When 2H-tungsten diselenide is calculated with r2SCAN+rVV10, the atomic volume is 20.8 A^3/atom. Experimentally, WSe2 (P63/mmc) has a volume of 20.26 Å³/atom (diffraction).
We ran DFT (PBEsol) on Ga3PSb2 [I-4m2] (on the lattice of Ga3AsSb2) and found that its incompressibility is 49 GPa.
When lithium gadolinium fluoride [Cmcm] is calculated with PBE+U, the atomic volume is 13.2 A^3/atom.
We ran PET-OMAD-S (machine-learned potential) on In5GaP6 [P31m] and found that its atomic volume is 24.5 A^3/atom.